V3SSe2Te3, sheet
functional: DFT-PBEsol
remark: doubtful
work function: 5.1 eV

ordered Hf₀.₅Zr₀.₅O₂ (space group #7)
functional: GLLB-SC
effective mass of electrons: 2.30 m_0

sinoite (disilicon dinitride oxide), biaxially strained by +2% in the (001) plane
functional: MACE-MPA-0 (machine-learned potential)
remark: without LO-TO splitting
ω_max(Γ): 989 cm^-1

ordered Ga₀.₂Al₀.₈P₀.₆As₀.₄ (space group #44), biaxially strained by +2% in the (001) plane
functional: DFT-PBE
m_h* (harmonic average over directions): 0.263 m_0
E_strained − E_unstrained: 6.186 meV atom⁻¹
average in-plane normal stress (+ tensile, − compressive): 2.246 GPa

InGa₅As₃Sb₃ (space group #8)
functional: DFT-PBEsol
shortest Ga nearest-neighbour distance: 2.443 angstrom
distance from Ga to its farthest first-shell neighbor: 2.679 angstrom

NiO₈Cl₂, nanosheet, biaxially strained in plane by +1%
functional: PBEsol+U
ionization potential: 8.3 eV

lutetium niobate (space group #13)
functional: DFT-PBEsol
remark: without LO-TO splitting
ω_max(Γ): 796 cm^-1

ordered Rb₀.₅Li₀.₅Te (space group #194), 1.5 GPa
functional: DFT-HSE06
computed direct band gap: 0.461 eV

HfZr₂N₃ (space group #164)
functional: SevenNet-l3i5 (machine-learned potential)
enthalpy of formation: -1.8 eV per atom

La₂CuAl (space group #123), -1.5% strain applied along the [001] axis
functional: PET-OMAD-S (machine-learned potential)
remark: doubtful: it relaxed to a cell whose proportions differ from the given one's by over 8%
volume: 24 Å³/atom

CaLaAlO4 (space group I4mm)
functional: HSE06@PBE
computed direct band gap: 5.317 eV

YBiO₄ (space group #141)
functional: DFT-PBE
elastic stiffness constant C33: 251.0 GPa
elastic stiffness constant C44: 43.79 GPa
Hill-averaged Poisson ratio: 0.402
longitudinal sound velocity v_l (polycrystalline): 4.682 km s⁻¹
isotropic aggregate V_S: 1.894 km s⁻¹
elastic Debye temperature θ_D: 253.5 K

CsB₂C₆ (space group #38), +1.6% strain applied along the [010] axis
functional: DFT (LDA)
remark: doubtful: the k-mesh, or the interpolation on it, may be too coarse
D(E) averaged from about 0.2 eV below to about 0.2 eV above E_F: 0.235 states/eV per atom

ordered Si₀.₅Ge₀.₅ (space group #8), +1.2% strain applied along the [010] axis
functional: DFT-PBEsol
lattice parameter a: 20.39 angstrom
unit-cell parameter b: 3.980 angstrom
c lattice constant: 5.529 angstrom
volumetric mass density: 3.872 g/cc
avg. NN distance r_NN: 2.384 angstrom
shortest Ge nearest-neighbour distance: 2.399 angstrom

ordered Zn₀.₅Cd₀.₅O (space group #123), 3 GPa
functional: DFT-PBEsol
volume: 11 Å³/atom

CuBiPI (space group R3m)
functional: DFT-PBEsol
volumetric mass density: 7.144 g/cc
avg. NN distance r_NN: 2.696 angstrom
lattice parameter a: 4.011 angstrom
c lattice constant: 21.54 angstrom
mean distance between the copper site and the 6 closest atoms: 2.618 angstrom

Bi7As3 (space group Cm), -3% biaxial strain in the (010) plane
functional: DFT (LDA)
remark: doubtful
D(E) averaged from about 0.2 eV below to about 0.2 eV above E_F: 0.164 states/eV per atom

TlMnTaO₄ (space group #95)
functional: DFT-r2SCAN
largest local magnetic moment (spin contribution): 4.550 Bohr magnetons

Ga4PAs2Sb (space group Pm)
functional: GFN1-xTB (tight binding)
volume: 25 Å³/atom

Sr₂RuNbO₆ (space group #87)
functional: DFT-PBE
volume: 13 Å³/atom

PdFePtNi (space group #47)
functional: r²SCAN+rVV10
D(E) averaged from about 0.2 eV below to about 0.2 eV above E_F: 0.618 states/eV per atom
mean Fermi velocity ⟨v_F⟩: 3.763 10⁵ m/s
spin polarisation near the Fermi level: -61.62 %
largest local magnetic moment (spin contribution): 3.456 Bohr magnetons

β-silicon nitride
functional: DFT-PBE
enthalpy of formation: -1.1 eV per atom
observed: formation enthalpy -828 kJ/mol (powder, 298.15 K, fluorine combustion calorimetry)

Pb₂ZrGeN₄ (space group #8), 20 GPa
functional: DFT-PBEsol
distance from Ge to its farthest first-shell neighbor: 1.832 angstrom
volumetric change: -15.29 %

HfTaSi₂ (space group #123)
functional: DFT (LDA)
enthalpy of formation: -0.3 eV per atom